Simulation summary

Calculations on CsLiCdSe$_{2}$ (I-4m2, #119) with PBEsol yield a calculated smallest direct gap of 1.649 eV.

Calculations on KCs$_{4}$CuO$_{2}$Se (P4/mmm, #123) with GW (G0W0@r2SCAN) yield a calculated smallest direct gap of 1.925 eV.

Calculations on ordered Ga$_{0.4}$Al$_{0.6}$N (R3m, #160) (2 GPa) with revPBE0 yield a calculated smallest direct gap of 5.038 eV. In the lab, Ga0.4Al0.6N (alloy, wurtzite, P63mc) shows a band gap of 4.72 eV (film, 295 K, optical transmission).

With r2SCAN+rVV10+SOC, we obtain for monoclinic Ag$_{2}$CO$_{3}$ (sheared by +1.5% between the [001] and [010] axes) a calculated smallest direct gap of 1.534 eV.

With HSE06, we obtain for KTaF$_{6}$ (Fm-3m, #225) a calculated smallest direct gap of 8.691 eV.

With SOGGA11, we obtain for CaSe$_{2}$ (I4/mcm, #140) (remark: doubtful: the gap is so narrow that the bands may be crossed or inverted) a calculated smallest direct gap of 1.441 eV.

Calculations on SrMg$_{2}$Bi$_{2}$ (P-3m1, #164) with HSE06 yield a calculated smallest direct gap of 1.103 eV.

With rVV10, we obtain for AsFCl2 (Cm) (at 6 GPa) a calculated smallest direct gap of 2.846 eV.

Calculations on Cu$_{5}$InF$_{8}$ (I-4, #82) with HISS (remark: doubtful) yield a calculated smallest direct gap of 2.847 eV.

Calculations on InF (I4/mmm, #139) with HSE06 yield a calculated smallest direct gap of 2.464 eV.

With HSE06, we obtain for Be$_{4}$SO$_{3}$ (Amm2, #38) (biaxial ε$_{∥}$ = +1%, (001) plane) a calculated smallest direct gap of 4.264 eV.

Calculations on ordered Ba$_{0.5}$Ca$_{0.5}$Te (R3m, #160) with HSE06 yield a calculated smallest direct gap of 2.835 eV.

Calculations on Cd3Zn2Se4Te (Cm) with r2SCAN yield a calculated smallest direct gap of 1.073 eV.

Calculations on 2H-BaNiO3 (+1.5% biaxial strain in the (10-10) plane, other dimensions held) with HSE12s yield a calculated smallest direct gap of 3.509 eV.

With HSE06, we obtain for HfO$_{2}$ (Pmn2$_{1}$, #31) (sheared by +3.38% between the [100] and [010] axes) a calculated smallest direct gap of 5.771 eV. In the lab, unstrained HfO2 (monoclinic, P21/c) shows a smallest direct gap of 5.61 eV (powder, 300 K, diffuse reflectance).

With evGW0@r2SCAN, we obtain for MgBi4O8 (P-1) (-1% biaxial strain in the (001) plane) a calculated smallest direct gap of 2.422 eV.